Calculated properties

* Cd2 Mg1 O4 Zn1 (Cm): PBEsol m_e* 0.11 m0
* In2 S1 Se1 (R3m): PBEsol+D3 m_e* 0.10 m0
* SnSi2O6 (C2): GLLB-SC m_e* 0.65 m0
* Ir1 O4 Ta1 (P2_1/c): r²SCAN+D3(BJ)-ATM m_e* 0.84 m0
* O9 Sn1 Sr3 Ti2 (P4/mmm): PBE m_e* 0.61 m0
* zincite (ZnO), uniaxial strain ∥ [1-100]: -1%: PBE+U m_e* 0.21 m0 [experiment: unstrained ZnO (P63mc): electron mass = 0.3 m_e]
* Sc3Ga2N5 (C2/m), -2.25% biaxial strain in the (001) plane: WC m_e* 0.41 m0
* wurtzite SnC, biaxially strained by +1.5% in the (0001) plane: PBEsol m_e* 0.09 m0
* La2 Mg1 O4 (I4/mmm), biaxially strained by -0.8% in the (001) plane: PBE m_e* 0.61 m0
* S3 Se5 W4 (P3m1), uniaxial strain ∥ [0001]: +2.25%: LDA m_e* 0.36 m0
* Cs2 O12 Sr1 V4 (P4/mmm): r²SCAN m_e* 2.39 m0
* Nb1 O8 Sc2 Ta1 (P2), uniaxial strain ∥ [100]: -2.4%: PBEsol m_e* 1.98 m0